Computed values

| Crystal | Space group | Method | V/N [Å^3/atom] | observed |
|---|---|---|---|---|
| CsRu2O6 | Fd-3m | r2SCAN | 14.4 | - |
| tetragonal RbBa4Nb13O22 | P4/nmm | r2SCAN | 13.8 | - |
| hexagonal SrAlSbO | P63mc | r²SCAN+rVV10 | 23.3 | - |
| hexagonal Sc3B4Br | P-6m2 | r2SCAN | 12.5 | - |
| triclinic NiCr3Ru4(BO3)8 | P1 | r2SCAN | 8.9 | - |
| hexagonal K3Na3Ge4O | P63mc | r2SCAN | 30.7 | - |
| orthorhombic Y2AsN | Pnma | r2SCAN | 20.4 | - |
| hexagonal ScHfFe4 | P63mc | r2SCAN | 14.6 | - |
| monoclinic GaAlC2H6Te2 | P2 | r2SCAN | 16.7 | - |
| rhombohedral chromic oxide | R-3c | r2SCAN | 9.6 | volume 9.65 Å³/atom (diffraction) |
| orthorhombic vanadium monosulfide | Imm2 | r2SCAN | 17.4 | VS (P63/mmc): volume 14.21 Å³/atom (diffraction) |
| monoclinic Be2GeSiAs4 | P21 | r²SCAN+rVV10 | 19.2 | - |
| monoclinic Ru3Ir2ZnSi4 | C2/m | r2SCAN | 12.7 | - |
| triclinic Mg3Zn8SiTe12 | P1 | HSEsol | 29.4 | - |
| trigonal Rb2GdScO4 | P-31m | r²SCAN+rVV10 | 15.9 | - |
| trigonal NaPt2Al4 | P-3m1 | r2SCAN | 19.7 | - |
| orthorhombic LaLuSe3 | Pnma | r²SCAN+rVV10 | 26.8 | - |
| hexagonal AcGa2 | P6/mmm | r²SCAN+rVV10 | 25.7 | - |
| tetragonal La5Pd3 | I4/mcm | r2SCAN | 28.0 | - |
| cubic NiSn2 | Fm-3m | r2SCAN | 20.1 | - |
| cubic Cs2InAlF6 | Fm-3m | HSEsol | 17.9 | - |
| Ca8Cr7VO32 | I222 | r²SCAN+U | 13.7 | - |
| rhombohedral PbSn2GeTe4 | R3m | r²SCAN+rVV10 | 31.1 | - |
| orthorhombic Sr2LaAlO5 | Ima2 | HSE06 | 14.4 | - |
| cubic PtMo2O8 | P213 | HSE06 | 15.9 | - |
| trigonal LiBaThZnSi2 | P3m1 | r2SCAN | 24.2 | - |
| hexagonal Sc2Mg3Pb3 | P63/mcm | r2SCAN | 25.1 | - |
| monoclinic Sn3As2O | Cm | r2SCAN | 23.6 | - |
| orthorhombic Y3Ge5 | Fdd2 | r2SCAN | 21.5 | - |
| Mg25Al2O28 | C2/m | HSEsol | 9.1 | - |
| Sc3Hf4N8 | R-3m | r²SCAN+rVV10 | 11.8 | - |
| orthorhombic LaPtThN3 | Imm2 | r2SCAN | 15.4 | - |